| Compound | Space group | Case | Theory | Remark | Result | expt. |
|---|---|---|---|---|---|---|
| Zr4AuP | P4/mcc | (101) slab, 6.2 Å thick film | PBEsol | - | work function φ 3.6 eV | - |
| RbBa2PCl2 | P-6m2 | - | PET-OMAD-S (machine-learned potential) | without LO-TO splitting | ω_max(Γ) 276 cm⁻¹ | - |
| Na3AsS4 | I-43m | silicon substitutional on arsenic, sublattice concentration 1/4 | PW91 | doubtful: it includes the strain energy of another functional's geometry | substitution energy -1.0 eV | - |
| hcp Mg | - | (0001) slab, 15.4 Å thick film | rSCAN | - | work function φ 3.8 eV | work function = 3.86 eV (hcp, (0001) face) |
| CdSbS2Cl | Pnma | (001) surface, 19.2 Å film | PBE+D3 | - | E_vac − E_VBM 5.4 eV | - |
| fcc Co | - | - | EAM (force field) | - | atomic volume 11 Å^3/atom | volume = 11.13 Å³/atom (diffraction) |
| ordered Si2.5Ge0.5C2 | Cm | gallium substitutional on silicon (site 2 of 5), sublattice concentration 1/15 | SevenNet-0 (machine-learned potential) | - | substitution energy 0.7 eV | - |
| VTaC2 | P4/mmm | (110) slab, 8.6 Å thick film | PBEsol | - | surface energy per unit area 1.6 J/m2 | - |
| ordered Al0.5Ga1.5O3 | R3 | - | PBE | - | heat of formation -2.1 eV atom⁻¹ | - |
| TiWO4 | Pc | - | PBEsol | - | mean density of states in a window of roughly ±0.4 eV centred on E_F 0.468 states/eV per atom | - |
| WAl12 | Im-3 | - | PET-OMat-S (machine-learned potential) | - | atomic volume 17 Å^3/atom | - |
| MoWS3Se | P3m1 | neutral selenium-site vacancy (next to 3 W), 36-site supercell | HSE06@PBE | - | theoretical maximum bandgap in the neighbourhood of the Fermi energy 1.117 eV; theoretical E_gap (HOMO-LUMO) 1.117 eV | - |
| Al2In4SbAs4P | P1 | - | PBEsol | - | avg. distance from Al to its 4 NNs 2.495 Å | - |
| Bi2O2Se | I4/mmm | neutral antisite bismuth on the selenium sublattice, 25-site supercell | PBEsol | - | theoretical E_gap (HOMO-LUMO) 0.000 eV | - |
| Pt2Al3 | P-3m1 | germanium substitutional on aluminum (11-fold site), sublattice concentration 1/18 | PW91 | doubtful: it includes the strain energy of another functional's geometry | substitution energy 1.4 eV | - |
| In2Te5 | Cmc2_1 | two-dimensional (2D) nanosheet, 2 layers thick | HSE06@PBE | - | theoretical minimum vertical band gap 1.545 eV | - |
| ordered Hf0.5Zr0.5O2 | P-4m2 | fluorine substitutional on oxygen (next to 2 Hf), sublattice concentration 1/16 | optB88-vdW | - | total magnetization of the cell 0.965 μ_B; largest atomic spin magnetic moment 0.261 μ_B | - |
| Pb3SnO4 | Pmm2 | sheet, 1 layer | HSE06@PBE | - | theoretical minimum vertical band gap 3.359 eV | - |
| Al3InAs4 | P-43m | - | GFN1-xTB (tight binding) | - | atomic volume 23 Å^3/atom | - |
| Ta6Mo | C2/m | (001) slab, 7.2 Å thick film | PET-OMat-S (machine-learned potential) | - | surface energy per unit area 2.7 J/m2 | - |
| γ-CuTi-type ZrAg | - | (001) slab, 13.1 Å thick film | PBEsol | - | surface energy per unit area 2.5 J/m2 | - |
| Ga3Al2As4Sb | Imm2 | - | PBE | - | lattice parameter a 4.131 Å; b-axis lattice constant 4.134 Å; c lattice constant 29.10 Å | - |
| CuSi2N3 | Cmc2_1 | - | GLLB-SC | - | theoretical band-gap energy 4.5 eV | - |
| RhCo | R-3m | (11-20) slab, 7.9 Å thick film | CHGNet 0.3.0 (machine-learned potential) | - | surface energy per unit area 1.7 J/m2 | - |
| Hf2Ge | I4/mcm | neutral Ge interstitial, 24-atom cell, Hf-rich | PBEsol | - | E_f 6.1 eV | - |
| hexagonal GaTe | P63/mmc | sheet, 2 layers | PBE+D3 | - | electron affinity χ 4.1 eV | - |
| YScInN3 | Imm2 | germanium substitutional on indium, sublattice concentration 1/5 | PET-OMat-S (machine-learned potential) | - | substitution energy 0.7 eV | - |
| Sb2STe2 | R3m | two-dimensional (2D) nanosheet, 1 ML | PBE+D3(BJ) | - | cleavage energy 0.5 J/m2 | - |
| RuNi2Si6 | Immm | (001) surface, 5.8 Å film | PBEsol | - | work function φ 5.0 eV | - |
| La | I4/mmm | substitutional zirconium, sublattice concentration 1/36 | PBEsol | - | mean density of states in a window of roughly ±0.4 eV centred on E_F 1.598 states/eV per atom | - |
| A15 Nb3Al | Pm-3n | - | r2SCAN | - | lattice parameter a 5.179 Å | a = 5.187 Å (Cr3Si type, as cast) |
| Zn2SO | P-4m2 | - | PBE | - | ω_max(Γ) of the simulation cell 402.0 cm⁻¹; mixing energy relative to ZnO and ZnS in the F-43m structure 94.61 meV per atom | - |